Within HSE06 hybrid DFT, C6H8Br2N2Ni (space group P2/c) (fixed C6H8Cl2N2Ni cell) is found to have a calculated smallest direct gap of 3.556 eV and a hole mass (harmonic mean over directions) of 3.170 m_e. C2Cl3N (space group P21/c) (at 1.5 GPa) was studied in HSE06+D3(BJ), where its calculated smallest direct gap equals 5.769 eV. Within mBJ, BaMgSeSO8 (space group R3) is found to have a calculated smallest direct gap of 6.935 eV. Within HSE06 hybrid DFT, 2H-molybdenum ditelluride (space group P63/mmc) is found to have a calculated smallest direct gap of 1.397 eV and a hole mass (harmonic mean over directions) of 1.194 m_e. Measurements on it find a smallest direct gap of 1.06 eV (spectroscopic ellipsometry). CdN3 (space group P21/c) (at 4 GPa) was studied in HSE06+D3, where its calculated smallest direct gap equals 1.400 eV. Within evGW0@r²SCAN, ordered AlAs0.25Sb0.75 (space group I-42m) is found to have a calculated smallest direct gap of 1.815 eV. GaBN2 (space group P-6m2) was studied in LAK, where its calculated smallest direct gap equals 2.054 eV. Within HSE06 hybrid DFT, BaCdGeS4 (space group P21/m) is found to have a calculated smallest direct gap of 3.097 eV and a median energy of the optical transitions of 7.080 eV. Experimentally, BaCdGeS4 (orthorhombic, Fdd2) has a band gap of 2.58 eV. Within AM05, AlHf2NbO8 (space group I-4m2) ((001) in-plane biaxial strain of -0.8%) is found to have a calculated smallest direct gap of 2.518 eV. CaZn3Se3Te (space group R3m) was studied in evGW0@r²SCAN, where its calculated smallest direct gap equals 2.181 eV. InGa7Te2Se6 (space group P3m1) (+2.4% biaxial strain in the (0001) plane) was studied in rev-vdW-DF2 (remark: doubtful: the gap is so narrow that the bands may be crossed or inverted), where its calculated smallest direct gap equals 0.048 eV. Within r2SCAN meta-GGA, YScO4 (space group Cm) ((001) in-plane biaxial strain of +1%) is found to have a calculated smallest direct gap of 4.022 eV. PbBi2Te2Se2 (space group P2/m) ([100] axis strained uniaxially by -3%) was studied in DFT-LDA, where its calculated smallest direct gap equals 0.283 eV. Within HSE06 hybrid DFT, Ag3SO4F (space group P-43m) is found to have a calculated smallest direct gap of 3.755 eV. Within optB88-vdW, ordered Cd0.4Mg0.6S0.6Se0.4 (space group Imm2) ((010) in-plane biaxial strain of -0.8%) is found to have a calculated smallest direct gap of 1.922 eV. Within DSH, C4Br4S3 (space group P-1) ((010) in-plane biaxial strain of -1.5%) is found to have a calculated smallest direct gap of 3.960 eV. Within r2SCAN meta-GGA, AsNO (space group I212121) (fixed PNO cell) is found to have a calculated smallest direct gap of 3.917 eV. Within MGGAC, BaSiH6 (space group Fm-3m) is found to have a calculated smallest direct gap of 4.092 eV. Zn3CrO6 (space group R3) was studied in DD-r²SCANH, where its calculated smallest direct gap equals 1.207 eV and its median energy of the optical transitions equals 3.493 eV. CsSrH3 (space group Pm-3m) ([001] axis strained uniaxially by +2%) was studied in GW (G0W0@PBE), where its calculated smallest direct gap equals 4.888 eV. Within optB86b-vdW, PbSnS2 (space group Amm2) (fixed PbSnSe2 cell) is found to have a calculated smallest direct gap of 1.016 eV. Within HSE06 hybrid DFT, Sr4Zr3O10 (space group I4/mmm) ([100] axis strained uniaxially by +1%) is found to have a calculated smallest direct gap of 5.091 eV, an energy relative to the unstrained cell of 1.120 meV/atom and a uniaxial stress, positive in tension of 2.617 GPa. Within LAK, ordered Ga0.625Al0.375As0.125Sb0.875 (space group Pmm2) is found to have a calculated smallest direct gap of 0.933 eV. Within DFT-LDA, InGaCdO4 (space group R3m) is found to have a calculated smallest direct gap of 0.639 eV. ordered CaS0.8Se0.2 (space group C2/m) (shear strain of +2.25% between the [001] and [010] directions) was studied in HSE06 hybrid DFT, where its calculated smallest direct gap equals 3.747 eV, its energy relative to the unstrained cell equals 1.741 meV/atom and its shear stress equals 1.038 GPa. Cu2GeSe3 (copper germanium selenide) (space group Cc) (shear strain of +1.2% between the [100] and [010] directions) was studied in HSE06 hybrid DFT, where its calculated smallest direct gap equals 0.498 eV. In the lab, unstrained Cu2GeSe3 (Cc) shows a band gap of 0.81 eV (300 K, optical absorption edge). C16H4Cl4N4 (space group P-1) ((001) in-plane biaxial strain of +1%) was studied in HSE06+D3(BJ), where its calculated smallest direct gap equals 2.383 eV, its energy relative to the unstrained cell equals 0.162 meV/atom and its mean in-plane stress, positive in tension equals 0.155 GPa. Within PBE0-1/3, Li12As2BiP (space group Imm2) ([010] axis strained uniaxially by -3.6%) is found to have a calculated smallest direct gap of 3.059 eV. C8H10N2O6 (space group P1) (at 4.5 GPa) was studied in HSE06+D3, where its calculated smallest direct gap equals 3.743 eV. Within MN15, KAlSe2 (space group I-42d) is found to have a calculated smallest direct gap of 4.936 eV. Within HSE06 hybrid DFT, Pb2SnS3 (space group I4/mmm) is found to have a calculated smallest direct gap of 0.336 eV. Within M06, ScIn3S6 (space group R-3) is found to have a calculated smallest direct gap of 2.637 eV.